DFT results

Calculations on Pt<sub>2</sub>Pd<sub>4</sub>La<sub>9</sub> in P1 with GGA-PBEsol yield a formation energy from the elements of -0.71 eV/atom.
With DFT-LDA, we obtain for Co<sub>2</sub>W<sub>2</sub>BAs in Pmn2<sub>1</sub> (remark: doubtful: it includes the strain energy of another functional's geometry) a formation energy from the elements of -0.25 eV/atom.
Experimentally, RbBr (Fm-3m) has a formation enthalpy of -389 kJ/mol (298 K). Calculations on rock-salt RbBr with SCAN (remark: doubtful: it includes the strain energy of another functional's geometry) yield a formation energy from the elements of -2.08 eV/atom.
Calculations on FePTe3 in R-3 with rev-vdW-DF2 yield a formation energy from the elements of -0.04 eV/atom.
With PET-OMat-S (machine-learned potential), we obtain for InGaAsBi in R3m a formation energy from the elements of -0.11 eV/atom.
With DFT-LDA, we obtain for GeCrTe<sub>3</sub> in R-3 (remark: doubtful: it includes the strain energy of another functional's geometry) a formation energy from the elements of -0.08 eV/atom.
Calculations on SnSi5C6 in Cm with MACE-MPA-0 (machine-learned potential) yield a formation energy from the elements of -0.04 eV/atom.
With GGA-PBEsol, we obtain for TaP in I4<sub>1</sub>md a formation energy from the elements of -1.02 eV/atom.
Calculations on a nanosheet of Ga<sub>5</sub>AlSe<sub>6</sub> with PBE+D3 (remark: doubtful: it includes the strain energy of another functional's geometry) yield a formation energy from the elements of -0.57 eV/atom.
With r²SCAN+D3(BJ), we obtain for a nanosheet of ZnSn<sub>3</sub>O<sub>4</sub> in Pmm2 (1 monolayer) (remark: doubtful: it includes the strain energy of another functional's geometry) a formation energy from the elements of -1.30 eV/atom.
With PET-OMAD-S (machine-learned potential), we obtain for MoW in Cmmm a formation energy from the elements of 0.00 eV/atom.
Calculations on WGeSi in I4mm with DFT-LDA (remark: doubtful: it includes the strain energy of another functional's geometry) yield a formation energy from the elements of -0.19 eV/atom.
With DFT-LDA, we obtain for GeSiO<sub>4</sub> in P2<sub>1</sub>/c (remark: doubtful: it includes the strain energy of another functional's geometry) a formation energy from the elements of -2.53 eV/atom.
Calculations on Ga<sub>2</sub>In<sub>2</sub>Te<sub>3</sub>S in R3m with PBEsol+D3(BJ) (remark: doubtful: it includes the strain energy of another functional's geometry) yield a formation energy from the elements of -0.24 eV/atom.
When Li2S (Fm-3m) is measured, the formation enthalpy is -441.4 kJ/mol (298 K). Calculations on antifluorite Li<sub>2</sub>S in Fm-3m with BLYP (remark: doubtful: it includes the strain energy of another functional's geometry) yield a formation energy from the elements of -1.49 eV/atom.
Calculations on NaAg3F4 in Pm-3m with PET-MAD-S 1.6 (machine-learned potential) yield a formation energy from the elements of -1.58 eV/atom.
With GGA-PBEsol, we obtain for AlGa<sub>2</sub>N<sub>2</sub>As in P3m1 a formation energy from the elements of -0.46 eV/atom.
Calculations on a nanosheet of delta-GaSe in P6<sub>3</sub>mc (1 monolayer) with PBE+D3 (remark: doubtful: it includes the strain energy of another functional's geometry) yield a formation energy from the elements of -0.57 eV/atom.
Measurements on Sn4Ni3 (C2/m) find a formation enthalpy of -177.3 kJ/mol. With DFT-LDA, we obtain for Sn<sub>4</sub>Ni<sub>3</sub> in C2/m a formation energy from the elements of -0.21 eV/atom.
With r2SCAN meta-GGA, we obtain for TiMg<sub>2</sub>GeO<sub>6</sub> in R3 (remark: doubtful: it includes the strain energy of another functional's geometry) a formation energy from the elements of -2.75 eV/atom.
With GGA-PBE, we obtain for GdInN2 in R-3m a formation energy from the elements of -0.66 eV/atom.
With r2SCAN meta-GGA, we obtain for Ge2BiSbS5 in Cm a formation energy from the elements of -0.24 eV/atom.
Calculations on Nb<sub>3</sub>TaN<sub>4</sub> in Pmm2 with PET-OMAD-S (machine-learned potential) yield a formation energy from the elements of -1.36 eV/atom.
With SevenNet-l3i5 (machine-learned potential), we obtain for ZrTiH2 in Pm a formation energy from the elements of -0.41 eV/atom.